Calculations on scandium copper tin sulfide (ScCuSnS3) (Cmc21) with r2SCAN yield a volume of 20.4 Å³/atom.

Calculations on the Lu-Sc-In compound LuSc3In4 (I4/mmm) with HSE06 yield a volume of 23.0 Å³/atom.

Calculations on CdSe (R3m) (-1% uniaxial strain along [1-100]) with PBEsol yield a volume of 28.1 Å³/atom. In experiments on unstrained CdSe (P63mc), the volume is 28.05 Å³/atom (diffraction).

With Hartree-Fock, we obtain for ordered Cd0.125Zn0.875S0.875Se0.125 (P3m1) a volume of 22.9 Å³/atom.

Calculations on CuSnAsTe (R3m) with TM yield a volume of 26.5 Å³/atom.

Calculations on PbMgZn2Se2Te2 (Cm) with PBEsol yield a volume of 26.5 Å³/atom.

Calculations on chromium boride (CrB3) (R-3m) with HSE06 yield a volume of 7.7 Å³/atom.

With PBEsol, we obtain for the Ti-Nb-Mo-Al compound TiNbMoAl (P4mm) a volume of 16.0 Å³/atom.

Calculations on CoB (P63/mmc) with LDA yield a volume of 7.8 Å³/atom. In the lab, CoB (Pnma) shows a volume of 7.86 Å³/atom (diffraction).

Calculations on sodium thallium niobium oxide (Na2TlNbO4) (I-42m) ((001) biaxial strain, ε = -3%) with r2SCAN yield a volume of 16.6 Å³/atom.

Calculations on PdNi (Pm-3m) with PBEsol yield a volume of 12.6 Å³/atom.

Calculations on rubidium copper hafnium sulfide (Rb2Cu2HfS4) (C222) (uniaxial strain ε = +3% along [001]) with PET-MAD-S 1.6 (machine-learned potential) yield a volume of 24.6 Å³/atom.